Computed values

LiSrSb (Pnma) by DFT (r2SCAN) => average volume per atom 27.5 Å^3/atom [expt.: volume 27.29 Å³/atom (diffraction)]
NaBaSb (P-62m) by DFT (r2SCAN) => enthalpy of formation -1.07 eV/atom
TiRuO₃ (R-3) by DFT (PBEsol) => G 78 GPa, modulus of elasticity in tension 211 GPa
FrSiON (Cmce) by G0W0 from r2SCAN => theoretical QP gap at the G0W0 level 3.68 eV
CuAs (P63/mmc) by DFT (r2SCAN) => average volume per atom 15.8 Å^3/atom
PbMg₁₅Sb₈N₂₄ (P1) by r2SCANh => enthalpy of formation -0.43 eV/atom
Zn2GaSbN4 (Pmn21), (230) surface by DFT (r2SCAN) => γ_surf 1.33 J/m²
PdAuO₂ (Pmmm) by DFT (r2SCAN) => theoretical energy band gap 0.00 eV